HSE06 predicts that KTe [Pbam] has a cell volume per atom of 37 A^3/atom. Measurements on KTe (P63/mmc) find a volume of 42.70 Å³/atom (diffraction).
r2SCAN+D3(BJ) predicts that C6H4ClN3 [P-1] has a cell volume per atom of 10 A^3/atom. Experiment gives C6H4ClN3 (P-1) a volume of 10.63 Å³/atom (100 K, diffraction).
HISS gives MgVO3 [R-3] (AFM, alternating (10-10) planes) a cell volume per atom of 10 A^3/atom. Experiment gives MgVO3 (Cmmm) a volume of 13.88 Å³/atom (diffraction).
rVV10 predicts that CoRu2Sb [Fm-3m] has a cell volume per atom of 15 A^3/atom.